Computed values

Sn4SiGe5 in Imm2 (-3% biaxial strain in the (010) plane, other dimensions held) was studied in r2SCAN (remark: without LO-TO splitting), where its highest-frequency Γ mode without LO–TO splitting equals 373 cm⁻¹.

MgCd2BeSe4 in Pm (in the MgCd2BeS4 lattice) was studied in r2SCAN (remark: without LO-TO splitting), where its highest-frequency Γ mode without LO–TO splitting equals 557 cm⁻¹.

Au2BrI in P-42_1m was studied in PET-MAD-S 1.6+D3(BJ) (machine-learned potential), where its C44 equals 9.45 GPa and its Hill-averaged Poisson ratio equals 0.323.

LaRh2Pd4 in I4/mmm was studied in PBEsol, where its V/N equals 16.6 A^3/atom.

Within PET-OMat-S (machine-learned potential), Ru3Ni2 in Cmmm is found to have a bulk modulus B_0 of 248 GPa.

RuPtGa2 in Fm-3m was studied in HSE06 (remark: doubtful), where its ⟨v_F⟩ equals 5.277 10⁵ m/s.

InSbSe3 in Cmc2_1 was studied in r2SCAN+D4, where its directionally averaged hole effective mass (harmonic mean) equals 0.446 mₑ.

LaTaO4 in Cmc21 (-1% uniaxial strain along [010]) was studied in r2SCAN, where its static relative permittivity equals 45.9. Measurements on unstrained LaTaO4 (monoclinic P21/c) find a static permittivity of 21.2 (ceramic, 300 K, infrared reflectivity fit).